Calculated properties

1. KHf4Os3Au2 in P4/mmm: r2SCAN crystal density 14.75 g/cm^3, cohesive energy per atom 6.34 eV per atom, Fermi-level density of states 0.321 per eV per atom
2. LaYTe3 in Pnma: r²SCAN+rVV10 E_f -1.8 eV per atom
3. Ba2CaH6 in P-3m1: r2SCAN E_f -0.6 eV per atom
4. three-coordinate oxygen vacancy neighboring strontium in HfO2 at a relative chemical potential Δμ(O) of −4 eV: VASP (PBEsol, Makov-Payne) first-electron thermal trap depth below the CBM 0.977 eV, E_opt of the first trapped electron 1.95 eV, effective electron correlation energy U 0.812 eV, binding energy E_b 1.79 eV
5. Ba4Al2Hf2O11 in P63/mmc, compare: mixture: LDA against the same mixture E(compound) − E(competing-phase mixture) in DFT-LDA 12 meV/atom
6. Si: the Si(001) surface with 1 B, 2 Cl and 3 Si added, structure 68728f: our DFT code (PBEsol) energy relative to the initial configuration -2.23 eV
7. BaTh2As3 in P-3m1, (01-11) face: r2SCAN vacuum work function 2.5 eV
8. RbAgH2 in I-42d: r2SCAN E_f -0.1 eV per atom
9. NaLuTe2 in P-3m1: r2SCAN magnetization M 0.0 Bohr magnetons per atom
10. Tl3AsO4 in P63: r2SCAN volume per atom 22 Å^3/atom
11. CaBe2As2 in P-3m1: HSE06 theoretical energy band gap 1.2 eV
12. 4H-SiC crystal grown in hydrogen (10^−1 bar, 2200 °C, anion share 0.9) with Al incorporated at 10^20.4 cm⁻³: HSE06 with charged-cell correction (remark: hydrogen from H2 or its compound with the anion, whichever gives it the lower chemical potential) acceptor energy level 0.213 eV
13. PbMg(BO3)2 in R-3: r²SCAN+rVV10 conduction-band density of states effective mass 1.08 m_0, minimum directional electron effective mass 0.70 m_0, heaviest principal electron mass 3.17 m_0, interband spacing to the next-higher band at the electron band edge 4.81 eV, valence-band DOS effective mass 17.82 m_0, minimum eigenvalue of the hole effective-mass tensor 2.44 m_0
14. zinc hexafluorozirconate in R-3: BEEF-vdW theoretical direct gap E_g^dir 6.49 eV
15. L12 Pt3Pb in Pm-3m, (221) surface: r2SCAN surface energy per unit area 1.1 J m-2
16. Ru2Al3 in I4/mmm: r2SCAN E_f -0.8 eV per atom
17. KIr2SiB in I4mm, (001) face: r2SCAN surface energy per unit area 0.4 J m-2
18. Ag10CdSb in C2/m, (001) surface: RPBE energy of sulfur adsorption with the revised Perdew–Burke–Ernzerhof (RPBE) functional 0.37 eV
19. barium diselenide in C2/c: r²SCAN+rVV10 E_f -1.6 eV per atom
20. Mg2Au3TaO6 in C2/m: HSE06 theoretical energy band gap 1.9 eV
21. 10^20.7 cm⁻³ Nb-doped WSe2 from growth at 1100 °C and anion share 0.5: our DFT code (r²SCAN) (remark: an upper limit) log10 of the number of compensating elementary charges per cm³ 12
22. LiInSiO4 in Pnma: r2SCAN crystal density 4.60 g/cm^3, ΔE vs. competing phases -10 meV/atom, cohesive energy per atom 5.36 eV per atom
23. Zr4Cu7Al4 in P-43m: r2SCAN ΔE vs. competing phases 31 meV/atom, Fermi-level density of states 0.34 per eV per atom
24. La3Pt4Cu4 in Immm, (011) face: r2SCAN r2SCAN-calculated energy of nondissociative adsorption of CH4 -0.20 eV
25. MgICl in P-3m1, (10-13) face: r²SCAN+rVV10 surface energy per unit area 0.2 J m-2
26. TlAsO3 in R-3: vdW-DF3-opt2 volume per atom 16 Å^3/atom
27. LaPtSi2 in Cmcm, (001) face: learned potential, on a structure that it relaxed and DFT didn't H adsorption energy from a machine-learned potential (structure relaxed with the same potential) -0.54 eV, CH3 adsorption energy from relaxation with a machine-learned potential 0.11 eV
28. KTh3As4 in R-3m: r2SCAN volume per atom 30 Å^3/atom
29. La2CuGaSi in Cmcm: PBEsol crystal density 6.38 g/cm^3, Fermi-level density of states 0.67 per eV per atom
30. RhSn in Pnma, spin-restricted: r2SCAN volume per atom 19 Å^3/atom [expt.: RhSn (P213): volume 16.90 Å³/atom (diffraction)]
31. 20 µm of 3C-AlGaN2, doped to 4e15 cm⁻³: PBEsol energy of formation from the binary constituents 16.0 meV/atom
32. Cu11Sb3 in Amm2: r2SCAN magnetization M 0.0 Bohr magnetons per atom